Calculated properties

| compound | space group | expt. | method | net moment [μB per atom] |
|---|---|---|---|---|
| Sc5C | No. 166 | - | r2SCAN meta-GGA | 0.39 |
| Y3GeO7 | No. 20 | - | r2SCAN meta-GGA | 0.09 |
| YVO3 | No. 15 | - | r2SCAN+U | 0.00 |
| Ba2VO(PO4)2 | C2/c | - | r2SCAN+U | 0.07 |
| Mn3TeO6 | No. 148 | - | r2SCAN+U | 0.00 |
| Cu6ScO8 | No. 225 | - | r2SCAN meta-GGA | 0.06 |
| 1:2 ordered perovskite Ba3NiNb2O9 | - | saturation moment per atom = 0.1467 μB (polycrystal, in a saturating field, 1.4 K, high-field DC magnetization) | r2SCAN+U | 0.00 |
| BaCe(CO3)2F | No. 166 | - | r2SCAN+U | 0.09 |
| Sr3Fe2O5 | No. 65 | - | r2SCAN+U | 0.00 |
| V3Se4 | No. 12 | - | r2SCAN meta-GGA | 0.00 |
| BaYMn2O5 | No. 123 | BaYMn2O5 (P4/nmm): saturation moment per atom = 0.1056 μB (powder, magnetization) | r2SCAN meta-GGA | 0.00 |
| Ag2NiF4 | No. 55 | - | r2SCAN+U | 0.00 |
| LiTiSi2O6 pyroxene | - | - | r2SCAN+U | 0.10 |
| SrNi2Fe(PO4)3 | No. 74 | - | r2SCAN+U | 0.00 |
| Pb2MnWO6 | Fm-3m | - | r2SCAN+U | 0.00 |
| PbNiF6 | R-3 | - | r2SCAN+U | 0.00 |
| PuBr3 | No. 12 | - | r2SCAN+rVV10 | 1.25 |
| Ba3Nb2VO9 | No. 164 | - | r2SCAN+U | 0.00 |
| Magnéli phase Ti9O17 | - | - | r2SCAN+U | 0.00 |
| NaCu(SO4)F | No. 15 | - | r2SCAN meta-GGA | 0.00 |
| FeCrF6 | No. 148 | - | r2SCAN+U | 0.25 |
| Cu2NiMn3O8 | No. 166 | CuNi0.5Mn1.5O4 (alloy, spinel): saturation moment per atom = 0.45 μB (4.2 K) | r2SCAN+U | 0.50 |
| NiMnO2F2 | P2/c | - | r2SCAN+U | 0.00 |
| CsMnI3 | No. 194 | - | r2SCAN+U+rVV10 | 0.00 |
| Ti2VO6 | No. 58 | - | r2SCAN+U | 0.00 |
| ScCr(BO3)2 | No. 148 | - | r2SCAN+U | 0.30 |
| Ce4NS3Cl3 | No. 36 | - | r2SCAN meta-GGA | 0.18 |
| Ag2Cr3SbS8 | No. 166 | - | r2SCAN meta-GGA | 0.00 |
| Sc6IrO12 | No. 148 | - | r2SCAN meta-GGA | 0.00 |
| SnV3O8 | No. 1 | - | r2SCAN+U | 0.25 |
| MnRhAs | P-62m | - | r2SCAN meta-GGA | 0.00 |
| SrPtIrO6 | P312 | - | r2SCAN meta-GGA | 0.00 |